Simulation summary

C6H5ClN2 (P-1); r2SCAN+D4; V/N: 11.4 Å³ per atom [lab value: volume = 12.61 Å³/atom (123 K, diffraction)]
TiVGe (P-62m), with the lattice vectors of TiCoGe; TM; density of states within about 0.2 eV of the Fermi energy: 1.032 states/eV per atom
NbSnPtTe6 (R3), (0001) in-plane biaxial strain of -1%; hybrid DFT (HSE06); calculated electronic band gap: 0.00 eV
Cu2MgSnS3Se (Cc); SOGGA11 (remark: doubtful: the average over energy may be far from the value at the Fermi level itself, and can even change the other way); density of states within about 0.4 eV of the Fermi energy: 0.265 states/eV per atom
HfNi2Si2 (I4/mmm), uniaxial [110] strain of +1%; DFT (r2SCAN); V/N: 13.4 Å³ per atom
LiMg2AlSe4 (I-4); HSE12+SOC; V/N: 24.6 Å³ per atom
Nb3W2Mo4 (P-3m1); MACE-MPA-0 (machine-learned potential); formation enthalpy: -0.10 eV atom⁻¹
C2H6Se6 (P21/c), uniaxial [010] strain of -1%; r2SCAN+D3(BJ); calculated smallest direct gap: 0.614 eV
La8Sb3As2S3 (C2/m), -0.5% uniaxial strain along [001]; DFT (r2SCAN); density of states within about 0.4 eV of the Fermi energy: 0.372 states/eV per atom; energy difference ΔE with respect to the unstrained lattice: 0.201 meV per atom; uniaxial stress (+ tensile, − compressive): -0.415 GPa
cubic perovskite AgZnF3; SCAN; V/N: 12.5 Å³ per atom [lab value: volume = 11.77 Å³/atom (diffraction)]
Sr2SnBi2 (Immm); hybrid DFT (HSE06) (remark: doubtful: it includes the strain energy of another functional's geometry); formation enthalpy: -0.71 eV atom⁻¹
alpha-oxygen (C2/m); rVV10; V/N: 17.3 Å³ per atom
K3TaSe4 (I-42m); DFT (r2SCAN); softest optical mode frequency at q = 0 (negative if unstable): 15.70 cm⁻¹
NdMnOTe2 (C2/m); DFT (PBEsol); D_calc: 7.461 g cm⁻³; mean nearest-neighbour (NN) spacing: 2.401 angstrom; unit-cell parameter a: 11.76 angstrom; b-axis length: 3.970 angstrom; lattice parameter c: 8.978 angstrom; lattice angle β of the conventional cell: 92.16 deg
Hf6CoSe2 (P-62m), uniaxial [1-100] strain of +1.6%; DFT (PBEsol); V/N: 18.4 Å³ per atom
HgCoS2 (R-3m); DFT-LDA; C44: -1.40 GPa
SbGa3Se4Te2 (Cm), uniaxial [100] strain of +1.6%; DFT (r2SCAN); unit-cell parameter a: 13.69 angstrom; b-axis length: 3.981 angstrom; lattice parameter c: 12.98 angstrom; D_calc: 4.960 g cm⁻³; mean nearest-neighbour (NN) spacing: 2.466 angstrom; shortest Ga–neighbor distance in the first coordination shell: 2.381 angstrom
Mg5ZnSe3Te3 (P3m1), (11-20) in-plane biaxial strain of -1.5%; hybrid DFT (HSE06); calculated electronic band gap: 2.53 eV
Mg2TiPb (P4/mmm), with the lattice vectors of Mg2TiHg; DFT (r2SCAN); density of states within about 0.2 eV of the Fermi energy: 0.546 states/eV per atom; average Fermi velocity: 4.050 10⁵ m/s; Hill shear modulus: 55.72 GPa; Hill-averaged Young's modulus: 138.7 GPa; C11: 155.5 GPa; C12: 76.86 GPa
Cs2PtSb2 (Cmcm); DFT (r2SCAN) (remark: doubtful); directionally averaged hole effective mass (harmonic mean): 1.559 m₀
C14H24N2NiO15P4 (C2/c); PBEsol+SOC; maximum local spin moment: 1.555 μ_B; largest magnitude of the atomic orbital moment μ_L: 0.125 μ_B
Sr4Hg5La (P4/mmm); optB88-vdW; density of states within about 0.2 eV of the Fermi energy: 0.709 states/eV per atom
LiH3N3C3Se3Cl (R3m); B3LYP; calculated smallest direct gap: 2.739 eV
UPd2Pb2 (I4/mmm); DFT (r2SCAN); density of states within about 0.4 eV of the Fermi energy: 0.780 states/eV per atom; maximum local spin moment: 2.971 μ_B
Li3Nb2S11 (C2/c); DFT (PBEsol); D_calc: 2.597 g cm⁻³; mean nearest-neighbour (NN) spacing: 2.209 angstrom; unit-cell parameter a: 33.09 angstrom; b-axis length: 7.676 angstrom; lattice parameter c: 12.03 angstrom; lattice angle β of the conventional cell: 110.6 deg
Sc2Si4O11 (P-1), at 6 GPa; rev-vdW-DF2; V/N: 13.0 Å³ per atom
cubic barium titanate (Pm-3m); DFT (PBEsol); V/N: 12.6 Å³ per atom [lab value: volume = 12.89 Å³/atom (diffraction)]
C8H2F4S4 (C2/m), P = 4.5 GPa; PET-MAD-S 1.6+D3(BJ) (machine-learned potential); V/N: 13.2 Å³ per atom
PbZn2Se2Te (P3m1); DFT-LDA (remark: doubtful: it includes the strain energy of another functional's geometry); formation enthalpy: -0.36 eV atom⁻¹
LaAlTiO5 (C2/c), +1.5% biaxial strain in the (001) plane; mBJ; calculated electronic band gap: 3.99 eV
NaCuCdS2 (P3m1), P = 1.5 GPa; r2SCAN+rVV10; V/N: 19.1 Å³ per atom
VFe8 (I4/mmm), +0.75% biaxial strain in the (001) plane; DFT (PBEsol) (remark: doubtful); unit-cell parameter a: 8.424 angstrom; lattice parameter c: 2.820 angstrom; D_calc: 8.259 g cm⁻³; mean nearest-neighbour (NN) spacing: 2.430 angstrom; shortest V–neighbor distance in the first coordination shell: 2.437 angstrom; maximum first-shell bond length around vanadium: 2.437 angstrom